DFT results

At the r2SCAN+rVV10 level, Ba2Al2GeSi [Imm2] shows a formation energy per atom of -0.5 eV per atom. According to r2SCAN+rVV10, TlIn3I4 [Pm] has a net spin moment of 0.0 μ_B/atom. At the r²SCAN level, Pt5PbGe [P4/mmm] shows a net spin moment of 0.0 μ_B/atom. At the r²SCAN level, La2Ir3Ge4 [Cmcm] shows a V/N of 20 Å³ per atom. According to r²SCAN, Cs4NaGaO4 [I222] has a formation energy per atom of -1.6 eV per atom. At the r2SCAN+rVV10 level, Li2HgO2 [I4/mmm] shows a volumetric mass density of 5.97 g/cm3 and a cohesive energy (E_coh) of 3.43 eV per atom. According to r²SCAN, K2Li3Sb [P3m1] has a net spin moment of 0.0 μ_B/atom. According to HSE06, PbGeSe2 [R-3m] has a theoretical Eg of 0.4 eV. At the an independent-particle absorption spectrum (r2SCAN+rVV10, shifted to HSE06's gap) level, CdP2 [Pna21] shows a birefringence at a wavelength of 589 nm of 0.111, a refractive index at 589 nm of 3.26 and a theoretical energy of the absorption threshold above the fundamental gap of 0.39 eV. In experiments on CdP2 (P43212), the refractive index is 3.422 (single crystal, at 632.8 nm, in the basal plane, 293 K). According to r2SCAN+rVV10, ZnBeSi2O6 [R-3] (remark: without LO-TO splitting) has an ω_max(Γ) of 1083 cm^-1. According to r²SCAN, NaAsF6 [R3] has a low-frequency dielectric constant of 3. According to r²SCAN, Li2NiSb [F-43m] has an average Ni 2p3/2 screening shift of -0.09 eV.